Simulation summary

Within DFT-PBEsol, rock salt lead monotelluride [Fm-3m, cubic] is found to have a cell volume per atom of 33.4 A^3/atom. In the lab, it shows a volume of 33.90 Å³/atom (diffraction).
monoclinic SnGe2 [C2/m, monoclinic] was studied in DFT-PBEsol, where its cell volume per atom equals 26.5 A^3/atom.
Within DFT-r2SCAN, tetragonal In2PN [P-4m2, tetragonal] is found to have a cell volume per atom of 20.2 A^3/atom.
Co [Fm-3m] was studied in TPSS, where its cell volume per atom equals 10.6 A^3/atom. When Co (Fm-3m) is measured, the volume is 11.13 Å³/atom (291 K, diffraction).
Within PBE+D3(BJ), orthorhombic Sb2Se3 (diantimony triselenide) [Pnma, orthorhombic] is found to have a cell volume per atom of 26.4 A^3/atom. When it is measured, the volume is 27.09 Å³/atom (diffraction).
TaNbO5 [P1] was studied in DFT-PBEsol, where its cell volume per atom equals 12.7 A^3/atom.
Within DFT-PBEsol, orthorhombic ZrHfAl4O10 [Amm2, orthorhombic] is found to have a cell volume per atom of 11.1 A^3/atom.
cubic CuTa3 [Pm-3m, cubic] was studied in ADP (force field), where its cell volume per atom equals 16.5 A^3/atom.
monoclinic Cd2Zn2SSeTe2 [Pm, monoclinic] was studied in PET-OMat-S (machine-learned potential), where its cell volume per atom equals 28.7 A^3/atom.
monoclinic NiAl [C2/m, monoclinic] was studied in SevenNet-0 (machine-learned potential), where its cell volume per atom equals 13.0 A^3/atom. As measured, NiAl (Pm-3m) has a volume of 11.96 Å³/atom (diffraction).
Within DFT-PBE, MnB2 [P6/mmm] (remark: not the ground state) is found to have a cell volume per atom of 7.6 A^3/atom. Measurements on it find a volume of 7.92 Å³/atom (diffraction).
Within PET-MAD-S 1.6+D3(BJ) (machine-learned potential), trigonal Cd2MgO3 [P3m1, trigonal] is found to have a cell volume per atom of 14.5 A^3/atom.
Within DFT-PBE, monoclinic Al2In2AsPSb2 [Pm, monoclinic] is found to have a cell volume per atom of 28.9 A^3/atom.
orthorhombic SnCs2Br3Cl3 [Fmm2, orthorhombic] was studied in DFT-PBEsol, where its cell volume per atom equals 33.1 A^3/atom.
rhombohedral Sn2S3Se [R-3m, rhombohedral] was studied in DFT-PBE, where its cell volume per atom equals 25.3 A^3/atom.
rhombohedral Sn2RbKO3 [R-3m, rhombohedral] was studied in MACE-MPA-0+D3(BJ) (machine-learned potential), where its cell volume per atom equals 23.1 A^3/atom.